Experimentally, ScN (Fm-3m) has a highest zone-centre phonon of 340.7 cm⁻¹ (film, spectroscopic ellipsometry).
Q: What does PBEsol give for rock-salt ScN (Fm-3m) (+2% biaxial strain in the (001) plane) (remark: without LO-TO splitting)?
A: The ω_max(Γ) is 346 cm^-1.

In experiments on AgTaO3 (perovskite type), the density is 9.244 g/cm³ (X-ray cell volume).
Q: What does PBEsol give for AgTaO3 (R-3c)?
A: The a-axis lattice constant is 5.478 Å, the c lattice constant is 13.82 Å, the theoretical density is 9.344 g cm⁻³, the average nearest-neighbor distance ⟨d_NN⟩ is 2.066 Å, the shortest center-to-vertex distance in the Ag coordination polyhedron is 2.362 Å and the longest Ag–neighbour distance in the first coordination sphere is 2.362 Å.

Task: estimate the PBE result for MnTe (manganese(II) telluride) (P6_3/mmc) (+1.5% biaxial strain in the (11-20) plane) (remark: doubtful).
Answer: density of states within about 0.2 eV of the Fermi energy 0.296 states/eV per atom

Task: estimate the PET-OMat-S (machine-learned potential) result for W2MoSi6 (C222) (-2.4% biaxial strain in the (010) plane) (remark: without LO-TO splitting).
Answer: ω_max(Γ) 452 cm^-1

Q: What does PBE give for Ag5AuSn2 (Pmm2)?
A: The theoretical density is 10.40 g cm⁻³, the average nearest-neighbor distance ⟨d_NN⟩ is 2.974 Å, the a-axis lattice constant is 4.891 Å, the cell parameter along the b axis is 6.015 Å, the c lattice constant is 5.283 Å and the average of the 12 shortest interatomic distances from the Au site is 3.019 Å.

Task: estimate the LDA result for CrTiN2 (R-3m).
Answer: total magnetic moment per atom 0.48 μB/atom

Q: What does PBEsol give for La2IrAuSi2 (Imm2) (-3% uniaxial strain along [100])?
A: The longest Au–neighbour distance in the first coordination sphere is 2.515 Å and the mean transverse normal strain is 0.969 %.

Q: What does PET-MAD-S 1.6+D3(BJ) (machine-learned potential) give for ZrPtS4 (P2/m) (+3% uniaxial strain along [010])?
A: The strain-induced change in total energy is 8.522 meV/atom and the uniaxial normal stress (compression negative) is 4.387 GPa.

Task: estimate the PBEsol result for MoCSi (I4mm) (-0.8% biaxial strain in the (001) plane).
Answer: volume per atom 11.3 Å³ per atom

Q: What does PBE give for SnSi9 (I-4m2) (+1% uniaxial strain along [001])?
A: The calculated direct band gap is 0.309 eV.

Task: estimate the LDA result for SnSi2CGe2 (P3m1) (-1% biaxial strain in the (0001) plane).
Answer: volume per atom 18.4 Å³ per atom

Task: estimate the PBEsol result for CaSnF4 (R-3m).
Answer: calculated direct band gap 3.790 eV